Calculated properties

CaPbS₂ in R3̄m, no. 166 by SevenNet-0 (machine-learned potential) (remark: without LO-TO splitting) -> highest-frequency Γ mode without LO–TO splitting 255 cm⁻¹
hexagonal CdS by SevenNet-0 (machine-learned potential) -> volume per atom 26.3 Å^3/atom [experiment: volume 25.12 Å³/atom (diffraction)]
NbW₃Mo₂ in Amm2, no. 38, +1.5% uniaxial strain along [010] by rSCAN -> near-Fermi-level density of states (DOS, window half-width ≈ 0.2 eV) 0.418 states/eV per atom
TiNbAl₆ in C2/m, no. 12, -2% biaxial strain in the (100) plane by MACE-MPA-0 (machine-learned potential) -> volume per atom 15.0 Å^3/atom
Ca₃Ru₂ in P4₁32, no. 213 by PBEsol -> heat of formation 0.30 eV atom⁻¹
ordered GaP₀.₅As₀.₅ in P3m1, no. 156 by PBEsol+D3 -> wavenumber of the lowest-lying optical phonon at the Brillouin zone centre (negative if imaginary) 58.80 cm⁻¹
ordered Hf₀.₇₅Zr₀.₂₅N in R3̄m, no. 166, +1% biaxial strain in the (10-10) plane by SevenNet-l3i5 (machine-learned potential) -> volume per atom 12.0 Å^3/atom
HfSi₇C₈ in P3m1, no. 156 by PBE -> effective mass of electrons 1.06 m₀
PtCu in P3m1, +2.25% biaxial strain in the (0001) plane by MEAM (force field) -> volume per atom 14.0 Å^3/atom
B₆P in R3̄m, no. 166 by LDA (remark: without LO-TO splitting) -> highest-frequency Γ mode without LO–TO splitting 1069 cm⁻¹
AuCuV₂Te₄ in P6̄m2, no. 187 by PET-OMat-S (machine-learned potential) -> wavenumber of the lowest-lying optical phonon at the Brillouin zone centre (negative if imaginary) 17.29 cm⁻¹
RbLuS₂ in R3̄m, no. 166, on the lattice of CsLuS2 by LDA -> effective mass of electrons 0.53 m₀
Mo₆Co₇ μ phase, -0.8% biaxial strain in the (0001) plane by PBEsol -> near-Fermi-level density of states (DOS, window half-width ≈ 0.4 eV) 1.171 states/eV per atom, near-E_F spin polarization -4.15 %, max. atomic spin moment m_s 0.846 Bohr magnetons, strain energy 3.205 meV/atom, average in-plane stress (tensile positive) -4.877 GPa
ordered Ga₀.₅Al₀.₅P in P4̄m2, no. 115, +1.5% uniaxial strain along [100] by GFN1-xTB (tight binding) -> volume per atom 22.1 Å^3/atom
Ti₆CN₅ in C2/m, no. 12 by MACE-MPA-0 (machine-learned potential) -> compression modulus 266 GPa
HfPtS4 in P2/m by SevenNet-0+D3(BJ) (machine-learned potential) -> compression modulus 54 GPa
low-temperature 2H-BaMnO₃, +0.5% uniaxial strain along [0001] by MACE-MPA-0 (machine-learned potential) -> strain energy 0.241 meV/atom, axial stress under uniaxial loading (tensile positive) 1.056 GPa
Sr₂NbRuO₆ in I4/m, no. 87 by PBE -> magnetization M 0.09 μ_B/atom
InGa₂PAs₂ in Imm2, no. 44, -3% biaxial strain in the (001) plane, other dimensions held by PET-OMAD-S+D3(BJ) (machine-learned potential) -> strain energy 21.27 meV/atom, average in-plane stress (tensile positive) -5.335 GPa
SnSrHfTiO₆ in Pmm2, no. 25 by SevenNet-l3i5 (machine-learned potential) -> volume per atom 13.8 Å^3/atom
Sn2GeSeTe2 in P-3m1 by PBEsol -> wavenumber of the lowest-lying optical phonon at the Brillouin zone centre (negative if imaginary) -39.89 cm⁻¹
MnFePtNi5 in Immm by MACE-MPA-0 (machine-learned potential) -> heat of formation -0.16 eV atom⁻¹
W₂SSe₂Te in Cm, no. 8, +1.2% shear strain between [001] and [010] by HSE06@PBE -> computed min. direct gap 1.639 eV
trirutile ZnTa₂O₆ by PBE -> crystallographic density D_x 8.145 g/cm^3, mean nearest-neighbour distance 2.009 Å, a 4.800 Å, unit-cell parameter c 9.258 Å, average Zn-site bond length (6 nearest neighbors) 2.146 Å